First-principles data

Ta2NbN3 (tantalum niobium nitride) (space group P-6m2, hexagonal) by PET-OMat-S (machine-learned potential) => compression modulus 317 GPa
Ru3HgC (space group Pm-3m) by DFT-PBEsol (remark: doubtful) => net magnetic moment μ 0.00 μB/atom
vacancy-ordered double perovskite Cs2PdBr6 by DFT (r2SCAN) (remark: without LO-TO splitting) => highest optical phonon frequency at Γ 245 cm-1 [measured: highest zone-centre phonon = 255 cm⁻¹ (powder, far-infrared ATR peak)]
sphalerite (ZnS) by DFT-PBE => cell volume per atom 20.2 A^3/atom [measured: volume = 20.51 Å³/atom (diffraction)]
Al3PAsSb (space group Imm2, orthorhombic) by DFT-PBE => formation energy from the elements -0.38 eV/atom
Fe-Co compound FeCo9 (space group P-6m2, hexagonal), under uniaxial strain of +3% in the [1-100] direction by SevenNet-0 (machine-learned potential) => strain energy per atom 4.348 meV atom⁻¹, uniaxial tensile stress (negative in compression) 4.389 GPa
Rb2Al2SO3 (space group R-3m, rhombohedral) by DFT-PBE => mass per unit volume 3.072 g/cm3, avg. NN distance r_NN 2.232 Å, lattice parameter a 5.785 Å, unit cell dimension c 17.06 Å, mean bond length between the Rb site and its 23 nearest neighbours 3.753 Å
orthorhombic LaTaO4, (001) in-plane biaxial strain of +1% by DFT (LDA) => lattice parameter a 3.962 Å, b-axis lattice constant 14.62 Å, unit cell dimension c 5.500 Å, mass per unit volume 8.005 g/cm3, avg. NN distance r_NN 2.012 Å, shortest center-to-vertex distance in the La coordination polyhedron 2.347 Å [measured: LaTaO4 (Cmc21): a = 3.946, b = 14.706, c = 5.664 Å (diffraction, on the paper's own axes)]